Calculated properties

Sm2Ta2O7Cl2 (space group C2/m) / DFT (r2SCAN) (remark: 4f levels left out) / calculated logarithmic volume derivative of the minimum direct bandgap -3.09 eV / bulk modulus −V(∂P/∂V) 135 GPa
Ba$_{9}$Y$_{2}$Si$_{6}$O$_{24}$ (space group R$\bar{3}$) / DFT (r2SCAN) / calculated logarithmic volume derivative of the minimum direct bandgap -4.01 eV / bulk modulus −V(∂P/∂V) 80.3 GPa
HgP$_{2}$ (space group R3m) / r2SCAN+rVV10 / calculated logarithmic volume derivative of the minimum direct bandgap 0.91 eV / bulk modulus −V(∂P/∂V) 27.8 GPa
Cu$_{3}$TaNbO$_{8}$ (space group P1) / DFT (r2SCAN) / calculated logarithmic volume derivative of the minimum direct bandgap 1.67 eV / relative change in magnetic moment per unit volumetric strain, (dM/M)/(dV/V) 0.12 / bulk modulus −V(∂P/∂V) 101 GPa
gamma-indium(III) sulfide (space group P$\bar{3}$m1) / r2SCAN+rVV10 / calculated logarithmic volume derivative of the minimum direct bandgap 1.37 eV / bulk modulus −V(∂P/∂V) 33.6 GPa [experiment: In2S3 (I41/amd): bulk modulus = 57 GPa (powder, 300 K, synchrotron X-ray diffraction in a diamond anvil cell)]
NiCr2TiO6 (space group R3) / r2SCAN+U / calculated logarithmic volume derivative of the minimum direct bandgap 0.44 eV / relative change in magnetic moment per unit volumetric strain, (dM/M)/(dV/V) 0.26 / bulk modulus −V(∂P/∂V) 221 GPa
HgGa2Se2 (space group R-3m) / r2SCAN+rVV10 / calculated logarithmic volume derivative of the minimum direct bandgap 1.30 eV / bulk modulus −V(∂P/∂V) 23.1 GPa
Y(IO$_{3}$)$_{3}$ (space group P2$_{1}$/c) / DFT (r2SCAN) / calculated logarithmic volume derivative of the minimum direct bandgap 4.08 eV / bulk modulus −V(∂P/∂V) 25.8 GPa